Formula  Symmetry  Case  Method  Result  experiment
Fe1 Pt3  P4/mmm, No. 123  -  LDA (VWN)  electronic density of states near the Fermi level (within about 0.4 eV) 0.994 states/eV per atom; largest on-site spin moment 3.181 μ_B  Fe1 Pt3 (Pm-3m): ordered moment 3.3 μB (for Fe)
C3 Ti1 V3  R3m, No. 160  -1.5% biaxial strain parallel to (0001)  PBEsol  calculated VBM–CBM gap 0.0 eV  -
C7H5IO2  P21  -  PET-OMat-S+D3(BJ) (machine-learned potential)  atomic volume 12 Å^3/atom  volume 11.98 Å³/atom (153 K, diffraction)
Al1 B2 N3  P6₃mc, No. 186  -  HSE06  calculated VBM–CBM gap 5.2 eV  -